Computed values

According to B3LYP, C₂H₇N₃O₂ in P-1, No. 2 (under biaxial strain of +1.2% in the (010) plane) has a calculated band gap of 5.51 eV.
At the SevenNet-0 (machine-learned potential) level, C15b CaMgNi₄ shows a volume of 14.3 Å³/atom.
At the HSE level, Co₄Ge in C2/c, No. 15 shows a calculated band gap of 0.00 eV.
At the WC level, TiTaAl in P63/mmc shows a single-crystal elastic constant C33 of 339.9 GPa, a single-crystal elastic constant C44 of 71.46 GPa, a VRH Poisson's ratio of 0.262, a polycrystalline longitudinal sound velocity of 5.632 km s⁻¹, a polycrystalline shear wave velocity of 3.199 km s⁻¹ and a θD^el of 416.5 K.
According to r2SCAN+D3(BJ), Sr₃Ga₃Ge₂TaO₁₄ in P321, No. 150 (under biaxial strain of +1% in the (0001) plane) has a strain-induced change in total energy of 1.375 meV atom⁻¹ and a direction-averaged in-plane stress σip (positive for tension) of 1.607 GPa.
At the rev-vdW-DF2 level, Zr₂TiSn₂Se₁₀ in P3m1, No. 156 (uniaxial [1-100] strain of -1.6%) shows a strain-induced change in total energy of 2.033 meV atom⁻¹ and an axial stress under uniaxial loading (tensile positive) of -1.528 GPa.
In the lab, GdAg2In (Fm-3m) shows a volume of 21.12 Å³/atom (diffraction). At the GGA-PBEsol level, Heusler GdAg₂In shows a volume of 20.7 Å³/atom.
According to HSE, Mn₄FeRu₃Ni₄Ga₄ in P-43m, No. 215 (+1.5% strain along the [111] axis, no transverse cell relaxation) has a calculated band gap of 0.00 eV.